Computed values

Mg2CuZnO4 (space group P4mm)
functional: MACE-MPA-0 (machine-learned potential)
compression modulus: 160 GPa

W3HfS8 (tungsten hafnium sulfide) (space group P-6m2, hexagonal)
functional: GFN1-xTB (tight binding)
compression modulus: 58 GPa

VSiC2 (space group P3m1)
functional: PET-OMat-S (machine-learned potential)
compression modulus: 196 GPa

In2GaPSb2 (space group I-4m2, tetragonal)
functional: PET-OMAD-S (machine-learned potential)
compression modulus: 50 GPa

HfSi5C6 (space group Pm, monoclinic)
functional: MACE-MPA-0 (machine-learned potential)
compression modulus: 183 GPa

ordered Ta0.5Nb0.5C (space group P-6m2, hexagonal)
functional: PET-OMAD-S (machine-learned potential)
compression modulus: 240 GPa

B2NP (space group P-6m2, hexagonal)
functional: rev-vdW-DF2
compression modulus: 91 GPa

Ni6SbSe2 (space group I4mm)
functional: MACE-MPA-0 (machine-learned potential)
compression modulus: 120 GPa

sphalerite-type cadmium telluride
functional: GGA-PBE
compression modulus: 35 GPa
measured: bulk modulus 42.1 GPa

Ga2AlN2P (space group P3m1, trigonal)
functional: MACE-MPA-0 (machine-learned potential)
compression modulus: 107 GPa

WC-type niobium nitride
functional: GGA-PBEsol
compression modulus: 339 GPa
measured: NbN (hexagonal epsilon-NbN, P63/mmc): bulk modulus 373.3 GPa (ceramic, 300 K, ultrasonic interferometry)

ordered Mg0.2Zn0.8O (space group C2/m, monoclinic)
functional: rigid-ion Morse (force field)
compression modulus: 186 GPa

tungsten (space group Fm-3m, cubic)
functional: GFN1-xTB (tight binding)
remark: doubtful: the cell is unstable against strain in DFT
compression modulus: 287 GPa
measured: W (bcc, Im-3m): bulk modulus 314 GPa

Fe2WMoO8 (space group P2)
functional: PET-OMat-S (machine-learned potential)
compression modulus: 130 GPa

Fe4Co3Ni (space group Cmmm)
functional: MEAM (force field)
compression modulus: 208 GPa

TaTi3Si4 (tantalum titanium silicide) (space group Pmmm, orthorhombic)
functional: PET-OMAD-S (machine-learned potential)
compression modulus: 141 GPa

Zn3SeTe2 (space group P3m1, trigonal)
functional: Stillinger-Weber (force field)
compression modulus: 70 GPa

ordered AlAs0.5Sb0.5 (space group P3m1, trigonal)
functional: DFT-LDA
compression modulus: 63 GPa

zirconium germanate (space group Cmmm, orthorhombic)
functional: rigid-ion Morse (force field)
compression modulus: 275 GPa
measured: ZrGeO4 (I41/a): bulk modulus 238 GPa (high-pressure angle-dispersive powder X-ray diffraction)

KLaAl2Ge2 (potassium lanthanum aluminum germanide) (space group Pmm2, orthorhombic)
functional: PET-MAD-S 1.6 (machine-learned potential)
compression modulus: 56 GPa

SnTe (space group Fm-3m), on the lattice of GeTe
functional: GGA-PBE
compression modulus: 88 GPa
measured: unstrained SnTe (cubic, Fm-3m): bulk modulus 43.3 GPa (single crystal, 250 K, from single-crystal elastic constants)

Na2MnF6 (sodium manganese fluoride) (space group Fm-3m, cubic)
functional: MACE-MPA-0 (machine-learned potential)
compression modulus: 23 GPa

beta-brass (CuZn)
functional: GGA-PBE
compression modulus: 112 GPa
measured: bulk modulus 116.2 GPa (298 K, adiabatic)

ScInGa2O6 (scandium indium gallium oxide) (space group R3, rhombohedral)
functional: GGA-PBE
compression modulus: 177 GPa

InBNP (space group R3m, rhombohedral)
functional: PBE+D3(BJ)
compression modulus: 133 GPa

ordered CdS0.25Se0.5Te0.25 (space group Pm, monoclinic)
functional: Stillinger-Weber (force field)
compression modulus: 52 GPa

In4NPAs2 (space group Cm, monoclinic)
functional: DFT-LDA
compression modulus: 70 GPa

TiIn3O6 (titanium indium oxide) (space group R3, rhombohedral)
functional: SevenNet-l3i5 (machine-learned potential)
compression modulus: 131 GPa

MgCdNF (space group P3m1, trigonal)
functional: SevenNet-0 (machine-learned potential)
compression modulus: 67 GPa

CoCu (space group Imma)
functional: PET-OMat-S (machine-learned potential)
compression modulus: 170 GPa

Y2Sc2GaN5 (yttrium scandium gallium nitride) (space group R3m, rhombohedral)
functional: PET-OMAD-S (machine-learned potential)
compression modulus: 185 GPa

CuPt-ordered In2AsSb (space group R3m)
functional: PET-MAD-S 1.6 (machine-learned potential)
compression modulus: 48 GPa